{"compound": "LiMg6Zn3Be3ScS14", "space_group": "Pm", "system": "ion: Mn2+", "method": "a hybrid's calculation of manganese's light (HSE06 ΔSCF on r²SCAN+U's structure, scaled to measurement)", "Mn²⁺ photoluminescence (PL) energy [eV]": 1.93}
{"compound": "BaLa2Cu2O7(101) slab", "space_group": "I4/mmm", "method": "r2SCAN", "surface energy [J/m2]": 1.16}
{"compound": "MgSe", "space_group": "P63/mmc", "method": "a hybrid's calculation of manganese's light (HSE06 ΔSCF on r²SCAN+U's structure, scaled to measurement)", "Mn²⁺ photoluminescence (PL) energy [eV]": 1.83}
{"compound": "LiBeSb", "space_group": "P6_3mc", "method": "r2SCAN", "calculated bandgap energy [eV]": 1.12}
{"compound": "Ba8Sr7Eu(O2)16", "space_group": "P1", "method": "r2SCAN", "ΔHf [eV atom⁻¹]": -2.07}
{"compound": "Mn2Fe3Si3", "space_group": "Cmcm", "method": "r2SCAN", "shear modulus [GPa]": 92, "Young's modulus E [GPa]": 232}
{"compound": "CoNi3Pt2", "space_group": "C2/m", "method": "r2SCAN", "largest local moment [μ_B]": 2.09, "saturation magnetization [T]": 0.78, "magnitude of the spin polarisation of the Fermi-level density of states [%]": 66, "magnetic energy difference ΔE = E_other − EFM (lowest-energy other order) [meV per magnetic atom]": 36}
{"compound": "BeB31ON31", "space_group": "R3m", "method": "r2SCAN", "volume [Å3/atom]": 5.9}
{"compound": "Sc7HfW11SbO48", "space_group": "P1", "method": "HSE06", "calculated lowest direct bandgap [eV]": 5.56, "calculated band gap with SOC [eV]": 5.50}
{"compound": "Th2Co2In", "space_group": "Cmmm", "method": "r2SCAN", "D_calc [g/cc]": 10.80, "formation energy with respect to competing phases [meV/atom]": -16, "cohesive energy per atom [eV atom⁻¹]": 5.04, "electronic DOS g(EF) [per eV per atom]": 0.52}
{"compound": "V2TcFe", "space_group": "Fm-3m", "method": "r2SCAN", "ΔHf [eV atom⁻¹]": -0.22}
{"compound": "ScAlSiTe", "space_group": "P-3m1", "method": "r²SCAN+rVV10", "D_calc [g/cc]": 4.01, "formation energy with respect to competing phases [meV/atom]": 102, "cohesive energy per atom [eV atom⁻¹]": 4.48, "electronic DOS g(EF) [per eV per atom]": 0.20}
{"compound": "Cs3Ga2AlTe6", "space_group": "I4/mcm", "method": "r²SCAN+rVV10", "mean specific surface energy of the Wulff polyhedron [J/m2]": 0.29, "fraction of the Wulff shape covered by the predominant {hkl} family [%]": 43, "ECS flatness": 1, "Wulff shape elongation": 1.31, "sphericity of the Wulff shape": 0.95, "5 nm particle formation energy [eV atom⁻¹]": -0.818}
{"compound": "Cu3Cr2IrO6", "space_group": "C2/m", "method": "r²SCAN+U", "calculated bandgap energy [eV]": 1.37}
{"compound": "IrPt3Si2", "space_group": "P-4m2", "method": "r2SCAN", "volume [Å3/atom]": 15.1}
{"compound": "Pb3BiIr4O14", "space_group": "Pmma", "method": "r2SCAN", "calculated bandgap energy [eV]": 0.00}
{"compound": "ThNiGe2", "space_group": "Cmcm", "method": "r2SCAN", "net magnetization [Bohr magnetons per atom]": 0.00}
{"compound": "AlV2O4", "space_group": "P2/m", "method": "r2SCAN", "ΔHf [eV atom⁻¹]": -2.65}
{"compound": "BaLuAgTe3", "space_group": "Cmcm", "system": "neutral Te vacancy", "method": "r²SCAN+rVV10", "change in total cell magnetization due to one vacancy [μ_B]": 0.00}
{"compound": "Cu9Te", "space_group": "P4/nmm", "method": "r2SCAN", "net magnetization [Bohr magnetons per atom]": 0.00}
{"compound": "NaLaBe4N4", "space_group": "I422", "method": "HSE06", "calculated bandgap energy [eV]": 2.93}
{"compound": "In3GaN4", "space_group": "I-42m", "method": "DD-RSH-CAM with spin-orbit coupling", "calculated bandgap energy [eV]": 0.87}
{"compound": "Y17Zr20N40", "space_group": "R-3m", "method": "PBEsol", "ΔHf [eV atom⁻¹]": -1.82}
{"compound": "InZr2N2", "space_group": "P4/nmm", "method": "r2SCAN", "D_calc [g/cc]": 7.02, "formation energy with respect to competing phases [meV/atom]": 141, "cohesive energy per atom [eV atom⁻¹]": 6.09, "electronic DOS g(EF) [per eV per atom]": 0.29}